{"compound": "SiO2", "space_group": "Ima2", "system": "+1.5% biaxial strain in the (001) plane", "method": "PBE0@PBE", "calculated minimum direct band gap [eV]": 8.386, "experimental value": "unstrained SiO2 (P42/mnm): optical gap = 8.75 eV (single crystal, 290 K, optical absorption threshold)"}
{"compound": "SnGe2Te2Se", "space_group": "P1", "method": "HSE06@PBE", "calculated minimum direct band gap [eV]": 0.557}
{"compound": "monoclinic SnCSi₂O₈", "space_group": "C2, monoclinic", "method": "PBE+D3(BJ)", "calculated minimum direct band gap [eV]": 2.902}
{"compound": "orthorhombic BiTeBr", "space_group": "Pnma, orthorhombic", "method": "PBEsol+D3", "calculated minimum direct band gap [eV]": 1.135, "experimental value": "BiTeBr (P3m1): smallest direct gap = 0.5 eV (295 K, absorption edge)"}